Simulation summary

| Formula | Symmetry | System | Theory | Remark | Result | lab value |
|---|---|---|---|---|---|---|
| rhombohedral Ba$_{2}$Fe$_{6}$O$_{11}$ | No. 146 | - | PBE+U | - | theoretical density 4.68 g/cm3 | - |
| TiRhAs | F-43m | - | HSE06 | - | computed direct gap E$_{g}$^dir 2.37 eV | - |
| orthorhombic La$_{3}$Au$_{4}$Si$_{4}$ | No. 59 | - | r2SCAN | - | net spin moment 0.00 Bohr magnetons per atom | - |
| monoclinic Na$_{2}$FeO$_{3}$ | No. 12 | - | r2SCAN+U | - | largest local moment 3.28 μB; net magnetization 0.00 T; lowest energy among non-FM spin configurations, referenced to FM -64.3 meV per magnetic atom | - |
| tetragonal Sr$_{2}$CaSnSe$_{4}$ | No. 123 | - | r2SCAN with spin-orbit coupling | - | r2SCAN spin splitting at the valence band maximum 0.000 meV; α$_{R}$ (VBM, r2SCAN) 0.00 eV Å; conduction-band split-off energy (r2SCAN) 0.443 eV; r2SCAN spin splitting at the conduction band minimum 0.000 meV; r2SCAN Rashba coefficient α$_{R}$ at the CBM 0.00 eV Å | - |
| YCo3Cu2 | P6/mmm | - | r2SCAN | - | formation energy -0.09 eV atom⁻¹ | - |
| Dy2PtAu3In2 | R3m | - | PBE | - | formation energy -0.76 eV atom⁻¹ | - |
| AgTe$_2$Tm | R$\bar{3}$m | - | HSEsol | 4f levels left out | computed band-gap energy 1.38 eV | - |
| orthorhombic BeAlAsTe | No. 29 | - | HSE06 | - | computed direct gap E$_{g}$^dir 2.56 eV | - |
| orthorhombic SrCaCo$_{2}$N$_{2}$ | No. 47 | transition: Néel | r2SCAN linear response | - | linear-response Curie–Weiss temperature Θ$_{CW}$ -797 K; magnon band width W$_{mag}$ (linear-response method) 585 meV; spin-wave velocity v$_{sw}$ from linear-response theory 295.3 km s⁻¹ | - |
| cubic BaSrGe$_{2}$O$_{6}$ | No. 225 | - | r2SCAN | - | theoretical density 6.70 g/cm3; formation energy with respect to competing phases 136 meV per atom | - |
| Cu2ZnSiPo4 | I-4 | - | HSEsol | - | formation energy -0.05 eV atom⁻¹ | - |
| hexagonal SrBe$_{3}$O$_{4}$ | No. 182 | - | r2SCANh | - | cell volume per atom 10.1 Å3/atom | SrBe3O4 (P-62c): volume 10.21 Å³/atom (diffraction) |
| tetragonal NaMn$_{2}$Si$_{2}$ | No. 139 | - | r2SCAN | - | cell volume per atom 17.4 Å3/atom | - |
| orthorhombic Al$_{3}$PSe$_{3}$ | No. 38 | - | r2SCAN | - | net spin moment 0.00 Bohr magnetons per atom | - |
| triclinic CrAs$_{2}$O$_{7}$ | No. 1 | - | r2SCANh | - | net spin moment 0.20 Bohr magnetons per atom | - |
| Tl3AsO4 | P63 | - | r2SCAN | - | formation energy -1.19 eV atom⁻¹ | - |
| MnTeO3 | Pnma | - | r2SCAN+U | - | net spin moment 0.00 Bohr magnetons per atom | - |
| trigonal TlPt$_{2}$Se$_{3}$ | No. 164 | - | r2SCAN+rVV10 | - | modulus of rigidity (G) 24 GPa; Young's modulus (Y) 60 GPa | - |
| orthorhombic Th$_{4}$Ni$_{4}$Si$_{7}$ | No. 63 | - | r2SCAN | - | formation energy -0.86 eV atom⁻¹ | - |
| hexagonal HfNbSnB | No. 187 | - | r2SCAN | - | net spin moment 0.00 Bohr magnetons per atom | - |
| tetragonal MgBe$_{2}$(PO$_{4}$)$_{2}$ | No. 81 | - | HSE06 | - | computed band-gap energy 7.78 eV | - |
| monoclinic RbSbB$_{2}$O$_{6}$ | No. 9 | - | PBE | - | theoretical density 4.02 g/cm3; E$_{coh}$ 5.48 eV atom⁻¹ | - |
| Cu(OH)F | P212121 | - | r2SCAN | - | theoretical density 4.80 g/cm3; formation energy with respect to competing phases 5 meV per atom; E$_{coh}$ 3.79 eV atom⁻¹ | - |
| orthorhombic MnAlB | No. 63 | - | r2SCAN, by a search for non-collinear orders | - | net magnetic moment (non-collinear calculation) 0.00 μB per formula unit | - |
| stage-1 LiC$_{6}$ | - | - | r2SCAN | - | theoretical density 2.22 g/cm3; formation energy with respect to competing phases 0 meV per atom; E$_{coh}$ 6.78 eV atom⁻¹; electronic DOS g(E$_{F}$) 0.15 per eV per atom | - |
| trigonal CdXe$_{2}$Br$_{2}$ | No. 164 | - | r2SCAN+D4 | - | cell volume per atom 39.7 Å3/atom | - |
| triclinic Li$_{4}$TeO$_{5}$ | No. 2 | - | r2SCAN | - | cell volume per atom 9.1 Å3/atom | volume 9.12 Å³/atom (diffraction) |
| monoclinic iron sesquioxide | No. 15 | - | HSE06 | - | net spin moment 0.50 Bohr magnetons per atom | Fe2O3 (γ, defect spinel, Fd-3m): saturation moment per atom 0.5 μB |
| Na3FeF6 | Fm-3m | - | r2SCAN+U | - | formation energy -2.81 eV atom⁻¹ | - |
| NaBa2OsO6 | Fm-3m | - | r2SCAN | - | computed band-gap energy 0.00 eV | - |
| rhombohedral Ra$_{2}$AcBiO$_{6}$ | No. 148 | - | PBEsol | - | computed band-gap energy 2.04 eV | - |